Zr2AuGa (I4/mmm)
functional: PET-OMat-S (machine-learned potential)
elastic modulus C$_{44}$: 75.17 GPa
ν$_{VRH}$: 0.387
longitudinal wave speed c$_L$ in a polycrystal: 4.011 km/s
transverse elastic wave velocity in the polycrystal: 1.722 km/s
Debye temperature from elastic wave velocities: 215.7 K

V$_3$SnO$_8$ (vanadium tin oxide) (Immm, orthorhombic)
functional: HSEsol
mean atomic volume: 10 Å³/atom

RbAgSe (rubidium silver selenide) (P4/nmm, tetragonal)
functional: LDA (VWN)
remark: doubtful: the gap is so narrow that the bands may be inverted
directionally averaged hole effective mass (harmonic mean): 0.733 m_e

ScHf4Ti (Amm2), +2.4% biaxial strain in the (100) plane, other dimensions held
functional: DFT (PBEsol)
remark: without LO-TO splitting
top zone-centre optical mode: 211 cm^-1

Pb$_4$Cd$_2$Se$_5$S (C2/m, monoclinic)
functional: SevenNet-0 (machine-learned potential)
VRH shear modulus G: 22.23 GPa
polycrystalline Young's modulus (Hill): 57.95 GPa
frequency of the highest optical mode at Γ in the computed cell: 179.8 cm^-1
ν$_{VRH}$: 0.304
longitudinal wave speed c$_L$ in a polycrystal: 3.250 km/s
transverse elastic wave velocity in the polycrystal: 1.726 km/s

TiZrSSe$_3$ (P3m1, trigonal), fixed TiMoSSe$_3$ cell
functional: r2SCAN+D3(BJ)
near-Fermi-level density of states (DOS, window half-width ≈ 0.2 eV): 0.199 states/eV per atom

InGaSTe (P3m1)
functional: rVV10
frequency of the highest optical mode at Γ in the computed cell: 240.1 cm^-1

GaAlO3 (R3m), at 1.5 GPa
functional: r2SCAN+D3(BJ)
calculated bandgap: 3.5 eV
lab value: GaAlO3 (alloy, R-3c): band gap 6.45 eV (film, XPS energy-loss onset)

In$_2$GaPSb$_2$ (P-4m2, tetragonal), fixed In$_2$GaAsSb$_2$ cell
functional: DFT-LDA
calculated bandgap: 0.0 eV

Ge$_2$Si$_3$C$_3$ (Pm, monoclinic)
functional: r2SCAN+SOC
mean atomic volume: 13 Å³/atom

Sn2HfO4 (P42/mbc), on the lattice of Sn2TiO4
functional: r2SCAN meta-GGA
nearest-neighbor distance averaged over all atoms: 2.068 Å
mean distance between the hafnium site and the 6 closest atoms: 2.057 Å

Pt4Pd4MgCd (C2/m)
functional: optPBE-vdW
mean atomic volume: 16 Å³/atom

Cd-Mn-Sn compound CdMnSn (P4/nmm, tetragonal)
functional: r2SCAN+rVV10
remark: not the ground state
ΔH$_f$: 0.0 eV atom⁻¹

GePb2Te3 (P-3m1)
functional: optB88-vdW
ΔH$_f$: -0.3 eV atom⁻¹

Hf$_2$GaC (hafnium gallium carbide) (R-3m, rhombohedral)
functional: r2SCAN meta-GGA
cell parameter a: 3.279 Å
c-axis length: 20.78 Å
ρ: 11.30 g/cc
nearest-neighbor distance averaged over all atoms: 2.429 Å
minimum distance from Hf to its nearest neighbors: 2.269 Å
distance from hafnium to the furthest atom in its first coordination sphere: 2.269 Å

KAgZn3S4 (Cm)
functional: MN12-SX
calculated bandgap: 2.1 eV

In4AsSb3 (P-4m2)
functional: SCAN0
calculated minimum vertical band gap: 0.822 eV

In$_3$GaSe$_4$I$_4$ (P1, triclinic)
functional: PET-OMat-S+D3(BJ) (machine-learned potential)
VRH shear modulus G: 8.01 GPa
polycrystalline Young's modulus (Hill): 20.63 GPa
frequency of the highest optical mode at Γ in the computed cell: 243.3 cm^-1
GaSeI–InSeI mixing energy (C2/m endmembers as reference): 2.961 meV/atom
ν$_{VRH}$: 0.287

In$_4$GaP$_4$Sb (Imm2, orthorhombic), under 6 GPa pressure
functional: HSE06 hybrid DFT
minimum optical phonon frequency ω$_{min}$ at the Γ point (imaginary modes negative): 30.52 cm^-1

MgGa₂SeSTe₂ (P1)
functional: r2SCAN meta-GGA
static relative permittivity: 9

HfO2 (Pmn21)
functional: GW (G0W0 from LDA)
calculated bandgap: 5.6 eV
lab value: HfO2 (monoclinic, P21/c): band gap 5.7 eV

CeNiO3 (R-3c)
functional: DFT (PBEsol)
remark: not the ground state; doubtful
ρ: 7.625 g/cc
nearest-neighbor distance averaged over all atoms: 2.008 Å
cell parameter a: 5.449 Å
c-axis length: 12.54 Å
mean distance between the cerium site and the 9 closest atoms: 2.522 Å

AlB$_3$P$_2$As$_2$ (P3m1, trigonal)
functional: r2SCAN meta-GGA
mean atomic volume: 15 Å³/atom

alpha′-Ag$_3$In, under uniaxial strain of -1% in the [111] direction
functional: WC
remark: doubtful: the k-mesh, or the interpolation on it, may be too coarse
mean atomic volume: 18 Å³/atom
lab value: unstrained Ag3In (Pm-3m): volume 17.79 Å³/atom (diffraction)

BaVF$_6$ (barium vanadium fluoride) (R-3m, rhombohedral)
functional: SevenNet-0 (machine-learned potential)
bulk elastic modulus: 50 GPa

W-V-Rh compound WVRh$_6$ (P-6m2, hexagonal)
functional: HSE12
near-Fermi-level density of states (DOS, window half-width ≈ 0.2 eV): 0.419 states/eV per atom

Ba3SrGa4Si4 (P-6m2), -2.25% uniaxial strain along [0001]
functional: DFT (PBEsol)
remark: without LO-TO splitting
top zone-centre optical mode: 351 cm^-1

Ti$_2$Mo$_2$S$_5$Te$_3$ (P3m1, trigonal), under uniaxial strain of +2.25% in the [1-100] direction
functional: rVV10
mean atomic volume: 22 Å³/atom

CaZrO3 (R-3)
functional: DFT-LDA
remark: doubtful
directionally averaged hole effective mass (harmonic mean): 2.490 m_e

TiIrRhGa (F-43m)
functional: r2SCAN meta-GGA
ρ: 12.04 g/cc
nearest-neighbor distance averaged over all atoms: 2.644 Å
cell parameter a: 6.106 Å
mean distance between the rhodium site and the 8 closest atoms: 2.644 Å

YInAl$_2$N$_4$ (yttrium indium aluminum nitride) (I-4, tetragonal)
functional: DFT-LDA
electron effective mass m*: 0.27 m_e

Cu$_4$As (copper arsenide) (I4/m, tetragonal)
functional: HSE06 hybrid DFT
near-Fermi-level density of states (DOS, window half-width ≈ 0.2 eV): 0.244 states/eV per atom